Computed values

Ge1 Hg1 Li2 S2 Se2 (space group C2, monoclinic) by PBEsol (remark: doubtful) -> static εr 11.3
F2 La1 S2 Sb1 (space group Pmn21, orthorhombic), (001) in-plane biaxial strain of +0.75% by TASK -> calculated min. direct gap 2.682 eV
Sr1 Te1 (space group P63/mmc, hexagonal) by HLE17 -> calculated E_gap 2.68 eV; vs experiment: Sr1 Te1 (Fm-3m): smallest direct gap = 3.6 eV (optical spectroscopy)
Be1 Ge2 N4 Zn1 (space group I-4, tetragonal) by optPBE-vdW -> me* 0.24 mₑ
Al1 B4 Mo1 (space group P6/mmm, hexagonal) by MACE-MPA-0 (machine-learned potential) -> K0 323 GPa
As2 Ga5 P3 (space group Imm2, orthorhombic) by PET-OMAD-S (machine-learned potential) -> K0 72 GPa
Ru2PtNi (space group Cmmm) by LDA -> electronic DOS in a window of about ±0.2 eV centered on the Fermi energy 1.448 states/eV per atom, average Fermi velocity 3.644 10⁵ m/s
Pd1 Ru1 Ti4 (space group P4/mmm, tetragonal) by MS-PBEl -> volume per atom 15.6 Å³/atom